DFT results

ZnS [P63/mmc, hexagonal] by LDA => formation energy -0.77 eV/atom; vs experiment: ZnS (β, F-43m): formation enthalpy -203 kJ/mol, or -1.05 eV/atom
CsCl-type CsAu, under uniaxial strain of -2.4% in the [001] direction by PBEsol => calculated band gap 0.98 eV; vs experiment: unstrained CsAu (Pm-3m): optical gap 2.6 eV (optical absorption)
AgIn [P-6m2, hexagonal], (11-20) in-plane biaxial strain of -2% by PBEsol => lattice constant a 3.167 Å, lattice constant c 4.432 Å, density 9.376 g/cm³, mean distance to the nearest neighbour 2.879 Å, shortest distance from Ag to its first shell of neighbours 2.879 Å, longest distance from Ag to its first shell of neighbours 3.287 Å
BiSbSe3, two-dimensional crystal by PBEsol (remark: doubtful) => electron affinity 5.19 eV
Pt2AgZn [Pmmm, orthorhombic], (100) in-plane biaxial strain of +2% by r2SCAN (remark: doubtful) => energy relative to the unstrained cell 9.021 meV/atom
Pt [Fm-3m, cubic] by LDA => density of states within about 0.2 eV of the Fermi level 1.737 states/eV per atom, mean Fermi velocity 4.408 10⁵ m/s, shear modulus (Hill average) 67.88 GPa, Young's modulus (Hill average) 189.5 GPa, elastic constant C11 373.5 GPa, elastic constant C12 268.4 GPa; vs experiment: shear modulus 61 GPa (fcc, commercial purity), Young's modulus 168 GPa (isotropic), C11 346.7 GPa (cubic, single crystal), C12 250.7 GPa (single crystal, 300 K)
B2 HfIr [Pm-3m] by r2SCAN => calculated band gap 0.00 eV
4H-SiC [P63mc, hexagonal], P63mc before relaxation by Vashishta (force field) => volume 10.3 Å³/atom; vs experiment: SiC (R3m): volume 10.36 Å³/atom (diffraction)
CuZr [R-3m, rhombohedral] by PBE => density of states within about 0.2 eV of the Fermi level 1.071 states/eV per atom, mean Fermi velocity 3.958 10⁵ m/s
SrSc2TiO6 [R32] by r2SCAN => calculated band gap 2.61 eV
Al3P2As [Imm2, orthorhombic] by PBEsol+D3 => volume 21.2 Å³/atom
AgCuAl [Imm2], on the lattice of NiCuAl by r2SCAN => density of states within about 0.2 eV of the Fermi level 0.196 states/eV per atom, mean Fermi velocity 12.37 10⁵ m/s
zinc-blende CdS [F-43m], -1% biaxial strain in the (110) plane by PBEsol (remark: doubtful) => mean electronic relative permittivity 6.431, long-wavelength refractive index (mean over directions) 2.536; vs experiment: unstrained CdS (hawleyite, F-43m): refractive index 2.5 (at 589 nm); unstrained CdS (zincblende, F-43m): electronic permittivity 5.27
Heusler LiAg2In by PBE+D3(BJ) => bulk modulus 74 GPa
rock-salt CrN [Fm-3m] by MACE-MPA-0 (machine-learned potential) (remark: not the ground state) => volume 8.7 Å³/atom; vs experiment: volume 8.92 Å³/atom (diffraction)
ordered Na0.5Li0.5Br [P4/mmm, tetragonal] by PBEsol => bulk modulus 25 GPa